First-principles data

At the r2SCAN meta-GGA level, LiRhSi4Y4 (P21/m, monoclinic) shows a mean atomic volume of 20 Å3/atom.
According to r²SCAN+rVV10, CuI3O9 (R-3, rhombohedral) has a mean atomic volume of 14 Å3/atom.
According to r²SCAN+U, Ba2F12K2V3 (P-3, trigonal) has a mean atomic volume of 15 Å3/atom.
According to DFT (PBEsol), calcite lutetium borate has a mean atomic volume of 11 Å3/atom. Experimentally, it has a volume of 11.31 Å³/atom (diffraction).
At the r²SCAN+D4 level, spinel CdS4Y2 shows a mean atomic volume of 25 Å3/atom.
According to r²SCAN+U, Co3Mg2O8 (P-1, triclinic) has a mean atomic volume of 10 Å3/atom.
At the r²SCAN+U level, Cr2Li3O5 (P-1, triclinic) shows a mean atomic volume of 9 Å3/atom.
According to r2SCAN meta-GGA, CoCrFeSi (F-43m, cubic) has a mean atomic volume of 11 Å3/atom.
According to r2SCAN meta-GGA, Al4Ir2Mn (I41/amd, tetragonal) has a mean atomic volume of 15 Å3/atom.
At the PBE+U level, cobalt trifluoride (C2/c, monoclinic) shows a mean atomic volume of 13 Å3/atom. In the lab, CoF3 (R-3c) shows a volume of 12.09 Å³/atom (diffraction).
According to r2SCAN meta-GGA, CuOPU (P4/nmm, tetragonal) has a mean atomic volume of 15 Å3/atom. Measurements on CuOPU (P4/nmm) find a volume of 14.70 Å³/atom (153 K, diffraction).
According to r2SCAN meta-GGA, LiHoO2 (P3m1) has a mean atomic volume of 13 Å3/atom.